SevenNet-l3i5 (machine-learned potential) gives Ca<sub>2</sub>AuO<sub>3</sub> (space group C2/m) a cell volume per atom of 14.4 Å³ per atom. PET-OMat-S+D3(BJ) (machine-learned potential) gives Bi<sub>2</sub>Se<sub>2</sub>ICl (space group P3m1) (superlattice period 1 + 1) a cell volume per atom of 31.7 Å³ per atom. DFT-HSE06 gives Rb<sub>2</sub>SrCaAs<sub>2</sub> (space group P-4m2) a cell volume per atom of 37.6 Å³ per atom. GFN1-xTB (tight binding) gives Zr<sub>2</sub>MoWSe<sub>8</sub> (space group Pm) (superlattice period 2 + 2) (remark: doubtful: it relaxed to a cell whose proportions differ from the given one's by over 8%) a cell volume per atom of 21.4 Å³ per atom. DFT-PBEsol predicts that Cu<sub>2</sub>InAlS<sub>2</sub>TeSe (space group P1) (superlattice period 1 + 1) has a cell volume per atom of 22.1 Å³ per atom. PET-OMat-S (machine-learned potential) predicts that Sn<sub>3</sub>Ge<sub>3</sub>S<sub>2</sub>Se<sub>2</sub>Te<sub>2</sub> (space group Pmm2) (superlattice period 1 + 1) has a cell volume per atom of 27.0 Å³ per atom. DFT-r2SCAN gives ZrHfCrSe (space group Pmma) (superlattice period 2 + 2) a cell volume per atom of 19.0 Å³ per atom. MACE-MPA-0 (machine-learned potential) gives Cd<sub>2</sub>Ga<sub>2</sub>O<sub>5</sub> (space group R3m) a cell volume per atom of 13.1 Å³ per atom. DFT-PBEsol predicts that Ti<sub>2</sub>Ni (space group I4/mmm) has a cell volume per atom of 14.1 Å³ per atom. Measurements on Ti2Ni (Fd-3m) find a volume of 14.94 Å³/atom (diffraction). PET-OMat-S (machine-learned potential) predicts that CsRbCd<sub>2</sub>SbBi (space group Pmm2) (superlattice period 1 + 1) has a cell volume per atom of 38.2 Å³ per atom. SOGGA gives Na<sub>2</sub>GeO<sub>3</sub> (space group Cmc2<sub>1</sub>) a cell volume per atom of 13.9 Å³ per atom. As measured, Na2GeO3 (Cmc21) has a volume of 13.83 Å³/atom (diffraction). DFT-HSE06 predicts that Hf<sub>2</sub>CTe (space group R3m) has a cell volume per atom of 17.4 Å³ per atom. DFT-PBEsol gives LaRh<sub>2</sub>Si<sub>2</sub>N (space group I4/mmm) a cell volume per atom of 15.6 Å³ per atom. DFT-r2SCAN predicts that MoCo<sub>3</sub>Pt<sub>4</sub> (space group I4/mmm) has a cell volume per atom of 13.9 Å³ per atom. revTPSS gives SnGeSeTe (space group R3m) a cell volume per atom of 27.0 Å³ per atom. Stillinger-Weber (force field) predicts that Zn4SeTe3 (space group R3m) has a cell volume per atom of 26.9 Å³ per atom. EAM (force field) gives Co<sub>2</sub>Ag (space group I4/mmm) a cell volume per atom of 13.3 Å³ per atom. PET-MAD-S 1.6 (machine-learned potential) predicts that V<sub>2</sub>CSn MAX phase has a cell volume per atom of 13.4 Å³ per atom. DFT-HSE06 gives Ti3GeN (space group Cmcm) a cell volume per atom of 13.2 Å³ per atom. PET-OMat-S (machine-learned potential) predicts that Co<sub>4</sub>Rh (space group I4/m) has a cell volume per atom of 11.7 Å³ per atom. MACE-MPA-0 (machine-learned potential) gives MgCo<sub>2</sub>Zn<sub>3</sub>SnSi (space group P3m1) (superlattice period 2 + 2) a cell volume per atom of 15.1 Å³ per atom. SevenNet-0 (machine-learned potential) predicts that Nb<sub>6</sub>AlSb (space group F4<sub>1</sub>32) (superlattice period 2 + 2) has a cell volume per atom of 18.3 Å³ per atom. DFT-PBEsol gives Zr<sub>4</sub>MnFeZn<sub>2</sub> (space group P4/mmm) (superlattice period 1 + 1) a cell volume per atom of 16.6 Å³ per atom. DFT-PBEsol gives ordered InSe<sub>0.5</sub>S<sub>0.5</sub> (space group P4/mmm) (superlattice period 1 + 1) a cell volume per atom of 23.2 Å³ per atom.